Computed values

Crystal & Space group & Case & experiment & Functional & Remark & Result \\
\hline
rock-salt CTa & - & +3% uniaxial strain along [001], other dimensions held & - & revPBE & doubtful & strain energy Es 21.28 meV per atom \\
AlAsInSb & Pmm2, orthorhombic & +1.5% biaxial strain in the (100) plane & - & DFT (PBE) & - & lattice parameter a 4.313 Å; lattice parameter b 4.467 Å; c-axis lattice parameter 6.285 Å; volumetric mass density 4.641 g/cm³; average nearest-neighbor distance 2.634 Å; minimum first-shell distance around Sb 2.708 Å \\
GeN2Zn & R3m, rhombohedral & - & GeN2Zn (Pna21): volume = 11.40 Å³/atom (diffraction) & RPBE & - & average volume per atom 12 Å^3/atom \\
C6Hf2MoTa3 & Cm, monoclinic & - & - & optB88-vdW & doubtful: it includes the strain energy of another functional's geometry & formation energy -0.7 eV per atom \\
C5HfNbTa3 & Imm2, orthorhombic & - & - & RPBE & - & calculated VBM–CBM gap 0.0 eV \\
BaSrP4O12 & P2/m & - & - & RPBE & - & CBM effective mass 0.55 m_e \\
InN2Sc & Pmn2_1, orthorhombic & +1.6% uniaxial strain along [001] & - & DFT (PBEsol) & without LO-TO splitting & top zone-centre optical mode 619 cm-1 \\
Eu3GaO & Pm-3m & - & - & r2SCAN+rVV10 & doubtful & N(E) within ~0.2 eV of EF 1.635 states/eV per atom; near-EF spin polarization 46.85 % \\
PtS4Sn & P2/m, monoclinic & +1% biaxial strain in the (100) plane, other dimensions held & - & PBE+D3(BJ) & - & strain energy Es 2.569 meV per atom; ⟨σ∥⟩ (tension positive) 2.008 GPa \\
Cd2Se3Te2Zn3 & R3m, rhombohedral & - & - & MACE-MPA-0 (machine-learned potential) & - & average volume per atom 29 Å^3/atom \\
C5PbSi5Sn & P3m1, trigonal & at 1 GPa & - & vdW-DF-C09 & doubtful & N(E) within ~0.4 eV of EF 0.129 states/eV per atom \\
CN5Ti6 & C2/m, monoclinic & +1.5% biaxial strain in the (100) plane & - & DFT (r2SCAN) & - & N(E) within ~0.4 eV of EF 0.359 states/eV per atom; strain energy Es 7.616 meV per atom; ⟨σ∥⟩ (tension positive) 8.589 GPa \\
AlGaN4Sc2 & P3m1, trigonal & - & - & MACE-MPA-0 (machine-learned potential) & without LO-TO splitting & top zone-centre optical mode 701 cm-1 \\
LaSc2S4I & P4/mmm & - & - & DFT (PBE) & - & CBM effective mass 0.78 m_e \\
Ti2Nb2VN5 & I4mm & - & - & BLYP & - & formation energy -1.4 eV per atom \\
BrGeI2Rb & Cm, monoclinic & +2.4% uniaxial strain along [001] & - & PBE+D3(BJ) & - & direction-averaged hole mass mh (harmonic mean) 0.147 m_e \\